Simulation summary

According to hybrid DFT (HSE06), Al6P2As3Sb (space group Cm) has a calculated direct band gap of 1.817 eV.
At the DFT (PBE) level, GeCSe4 (space group Cc) (+1.12% shear strain between [100] and [010]) shows a ⟨dNN⟩ of 2.124 Å, a smallest first-neighbour distance of germanium of 2.393 Å and a maximum distance from Ge to its first-shell neighbors of 2.471 Å.
According to DFT (PBEsol), zirconium germanate (ZrGeO4) (space group P-4m2) has a ΔHf of -2.38 eV/atom.
According to DFT (PBEsol), Mg6S4TeSe (space group P3) (-3.6% biaxial strain in the (0001) plane) (remark: doubtful) has a directionally averaged hole effective mass (harmonic mean) of 0.625 m_0.
According to Stillinger-Weber (force field), CdZn5S4Se2 (space group P3m1) (+1.6% uniaxial strain along [1-100], other dimensions held) has a total energy per atom referenced to zero strain of 2.147 meV per atom and a uniaxial stress (tension positive) of 1.996 GPa.
At the PBE+U level, double perovskite Sm2MnNiO6 shows a ΔHf of -2.82 eV/atom.
According to AM05, wurtzite GaP (space group P63mc) (-1.5% biaxial strain in the (0001) plane) has a directionally averaged hole effective mass (harmonic mean) of 0.253 m_0. Measurements on unstrained GaP (phase not stated) find a hole mass of 0.6 m_e (4 K).
At the SevenNet-l3i5 (machine-learned potential) level, Zr4CdSnC2 (space group P-6m2) shows a lowest zone-center optical phonon frequency (negative if imaginary) of 48.90 cm⁻¹.
According to HSE06@PBE, Cd4SSeTe2 (space group Pm) (at 1.5 GPa) has a calculated band gap of 1.08 eV.
At the DFT (PBEsol) level, TeSe (space group P63mc) shows a calculated band gap of 0.00 eV. Experiment gives Se0.5Te0.5 (alloy, P3121) an optical gap of 0.75 eV (approximate, nominal composition, optical absorption).
At the GW (G0W0 from PBE) level, ordered GaP0.25As0.75 (space group Pmm2) shows a calculated band gap of 1.22 eV. Experiment gives GaP0.25As0.75 (alloy, F-43m) a band gap of 1.72 eV (film, photoluminescence).
According to DFT (PBE), orthorhombic LaYO3 (space group Pnma) has a mean atomic volume of 15.5 Å³ per atom.
At the DFT-LDA level, rock-salt AgCl (space group Fm-3m) (+1% biaxial strain in the (001) plane, other dimensions held) shows a static relative permittivity of 12.3. In experiments on unstrained AgCl (Fm-3m), the static permittivity is 11.2 (298 K, at 1 MHz).
According to GFN1-xTB (tight binding), 413 MAX phase Ti4AlN3 (-2.4% uniaxial strain along [11-20]) has a mean atomic volume of 10.1 Å³ per atom. In experiments on unstrained Ti4AlN3 (P63/mmc), the volume is 11.33 Å³/atom (diffraction).
According to DFT (PBEsol), CrAlB3 (space group Cm) (-2% biaxial strain in the (001) plane) (remark: doubtful) has a DOS near EF (about ±0.2 eV) of 0.172 states/eV per atom.
At the DFT (PBE) level, titanium orthosilicate (TiSiO4) (space group Cmmm) shows a directionally averaged hole effective mass (harmonic mean) of 1.949 m_0.
According to DFT (PBE), KNbS3 (space group R3m) has a lowest zone-center optical phonon frequency (negative if imaginary) of 86.23 cm⁻¹.
At the DFT (PBE) level, ZrWGe4 (space group P2) shows a ΔHf of -0.22 eV/atom.
According to PBE+D3(BJ), WTiS2Se2 (space group P3m1) has a mean atomic volume of 19.1 Å³ per atom.
At the DFT (r2SCAN) level, Ba2CaZr3O9 (space group P-3m1) shows a ΔHf of -3.53 eV/atom.
According to PET-OMat-S (machine-learned potential), CdHgSTe (space group P3m1) (-2% biaxial strain in the (0001) plane) (remark: without LO-TO splitting) has a highest Γ-point phonon frequency of 245 cm⁻¹.
According to rigid-ion Morse (force field), alpha-PbO2-type tin dioxide (space group Pbcn) has a mean atomic volume of 11.8 Å³ per atom. Measurements on SnO2 (P42/mnm) find a volume of 11.91 Å³/atom (diffraction).
At the DFT (PBE) level, TiWSi4 (space group Amm2) (-3.6% biaxial strain in the (001) plane, other dimensions held) shows a calculated band gap of 0.00 eV.
At the DFT (PBEsol) level, Ni5S8 (space group C2/m) (-2% biaxial strain in the (001) plane) shows a DOS near EF (about ±0.4 eV) of 0.573 states/eV per atom.